DFT results

PET-OMat-S (machine-learned potential) gives Al7La2Mg (P-4m2, No. 115) a formation energy from the elements of -0.35 eV per atom.
WC gives Cd3HgS2Se2 (R3m, No. 160) a calculated energy gap of 0.00 eV.
M06-SX predicts that GaAgPdPt (P4mm, No. 99) has a calculated energy gap of 0.00 eV.
r2SCAN predicts that CN (Pnnm) (remark: without LO-TO splitting) has an ω_max(Γ) of 1348 cm^-1. Experimentally, CN (Pbca) has a highest zone-centre phonon of 2340 cm⁻¹ (20 K, Raman spectroscopy).
PBEsol gives WC-type TaC (P-6m2, No. 187) an average DOS within approximately ±0.2 eV of the Fermi level of 0.816 states/eV per atom and an average Fermi velocity of 3.732 10⁵ m/s.
GLLB-SC gives RhAlF6 (R-3, No. 148) (+3% strain along the [1-100] axis, no transverse cell relaxation) a calculated minimum direct band gap of 3.458 eV.
r2SCAN predicts that stannite Cu2CdGeSe4 (I-42m) has a lowest ω_opt(Γ) (< 0 if imaginary) of 46.82 cm^-1.
HSE06 predicts that Lu2NBi (P4/nmm, No. 129) has a volume of 22.0 A^3/atom.